Calculated properties

DFT (r2SCAN) predicts that triclinic OsZn15Sn16As24N8 (space group P1) has a G-modulus of 38 GPa and an elastic modulus of 97 GPa.
DFT (r2SCAN) predicts that orthorhombic AgZn2GaO4 (space group Pmn21) has a G-modulus of 32 GPa and an elastic modulus of 88 GPa.
r2SCAN+U gives ZnMnO3 (space group R-3) a G-modulus of 63 GPa and an elastic modulus of 171 GPa.
r2SCAN+rVV10 gives hexagonal LiTi5Sb3 (space group P63/mcm) a G-modulus of 60 GPa and an elastic modulus of 151 GPa.
r2SCAN+rVV10 gives monoclinic Hf3Zn2Ga10Al (space group C2) a G-modulus of 60 GPa and an elastic modulus of 151 GPa.
DFT (r2SCAN) gives rhombohedral Na6Ag7 (space group R-3m) a G-modulus of 15 GPa and an elastic modulus of 40 GPa.
r2SCAN+rVV10 predicts that tetragonal NaMg4(AsO4)3 (space group I-42d) has a G-modulus of 67 GPa and an elastic modulus of 170 GPa.
r2SCAN+rVV10 gives orthorhombic LaCuGe2 (space group Cmcm) a G-modulus of 50 GPa and an elastic modulus of 126 GPa.
As measured, Ni5Si3 (phase not stated) has a Young's modulus of 176.58 GPa. DFT (r2SCAN) predicts that hexagonal Ni5Si3 (space group P63/mcm) has a G-modulus of 65 GPa and an elastic modulus of 174 GPa.
DFT (r2SCAN) predicts that orthorhombic Ca2Rh2Zn (space group Immm) has a G-modulus of 30 GPa and an elastic modulus of 81 GPa.
DFT (PBEsol) gives orthorhombic AuGa (space group Pnma) a G-modulus of 27 GPa and an elastic modulus of 75 GPa.
DFT (r2SCAN) gives orthorhombic ZrSbSe (space group Immm) a G-modulus of 51 GPa and an elastic modulus of 127 GPa.
DFT (r2SCAN) gives cubic Ti3TaC4 (space group Pm-3m) a G-modulus of 217 GPa and an elastic modulus of 520 GPa.
DFT (r2SCAN) gives tetragonal HgGaAlS4 (space group I-4) a G-modulus of 23 GPa and an elastic modulus of 58 GPa.
DFT (r2SCAN) gives tetragonal Si3C (space group P-4m2) a G-modulus of 98 GPa and an elastic modulus of 235 GPa.
r2SCAN+rVV10 predicts that HgZn3S4 (space group Pmn21) has a G-modulus of 28 GPa and an elastic modulus of 75 GPa.
DFT (PBEsol) predicts that rhombohedral Ba2Pb(AsO4)2 (space group R-3m) has a G-modulus of 35 GPa and an elastic modulus of 91 GPa.
r2SCAN+U predicts that triclinic NiSc7Cr8Te8O48 (space group P-1) has a G-modulus of 91 GPa and an elastic modulus of 232 GPa.
DFT (r2SCAN) predicts that monoclinic Ag2ZrTe3 (space group C2/m) has a G-modulus of 17 GPa and an elastic modulus of 44 GPa.
DFT (r2SCAN) gives Ba2PtAu (space group Amm2) a G-modulus of 17 GPa and an elastic modulus of 45 GPa.
Experimentally, Ti2SnC (P63/mmc) has a shear modulus of 83.9 GPa and a Young's modulus of 207.4 GPa. DFT (r2SCAN) predicts that Ti2SnC MAX phase (space group P63/mmc) has a G-modulus of 100 GPa and an elastic modulus of 245 GPa.
r2SCAN+rVV10 predicts that rhombohedral CaHf(BO3)2 (space group R-3) has a G-modulus of 63 GPa and an elastic modulus of 162 GPa.
DFT (r2SCAN) gives tetragonal LaFe2Al2B (space group P4/mmm) a G-modulus of 78 GPa and an elastic modulus of 184 GPa.
DFT (r2SCAN) predicts that trigonal BiAlTeO6 (space group P312) has a G-modulus of 77 GPa and an elastic modulus of 199 GPa.
DFT (r2SCAN) predicts that tetragonal Pd2CuIn (space group I4/mmm) has a G-modulus of 52 GPa and an elastic modulus of 139 GPa.
r2SCAN+rVV10 predicts that hexagonal ordered YTe0.25Se0.75 (space group P63/mmc) has a G-modulus of 37 GPa and an elastic modulus of 97 GPa.
DFT (r2SCAN) gives tetragonal SrMg8Ga4 (space group I4/mmm) a G-modulus of 28 GPa and an elastic modulus of 70 GPa.
DFT (PBEsol) gives hexagonal LuSiB (space group P-6m2) a G-modulus of 118 GPa and an elastic modulus of 279 GPa.
DFT (PBEsol) predicts that orthorhombic UMoC2 (space group Pnma) has a G-modulus of 156 GPa and an elastic modulus of 395 GPa.
DFT (r2SCAN) gives tetragonal Pd5AlP (space group P4/mmm) a G-modulus of 71 GPa and an elastic modulus of 189 GPa.
DFT (r2SCAN) predicts that LiLaO2 (space group P21/c) has a G-modulus of 53 GPa and an elastic modulus of 136 GPa.
DFT (r2SCAN) predicts that AlF3 (space group C2/m) has a G-modulus of 18 GPa and an elastic modulus of 47 GPa.